Cu3CdTi4O12 (Im-3): calculated and measured properties

Volume: calculated: HSE06 10.02 Å³/atom; revPBE 10.55 Å³/atom; r2SCANh 9.98 Å³/atom; r2SCAN+rVV10 9.99 Å³/atom; r2SCAN+D4 10 Å³/atom; BLYP 10.66 Å³/atom; PBE 10.35 Å³/atom; PBE0 10.01 Å³/atom; revPBE+D3 10.14 Å³/atom; LDA 9.68 Å³/atom; B3LYP 10.28 Å³/atom; PBEsol 9.98 Å³/atom; r2SCAN 10.07 Å³/atom; r2SCAN0 9.88 Å³/atom | experiment: 10.09 Å³/atom (diffraction)
Lattice constant a: calculated: LDA 7.289 Å; PBE0 7.37 Å; revPBE 7.501 Å; r2SCAN 7.384 Å; HSE06 7.372 Å; revPBE+D3 7.402 Å; r2SCAN+D3 7.362 Å; HSE06+D3 7.318 Å; r2SCAN0 7.338 Å; B3LYP 7.437 Å; HSEsol 7.312 Å; PBE 7.453 Å; r2SCAN+D4 7.367 Å; PBEsol 7.363 Å | experiment: 7.384 Å (ceramic)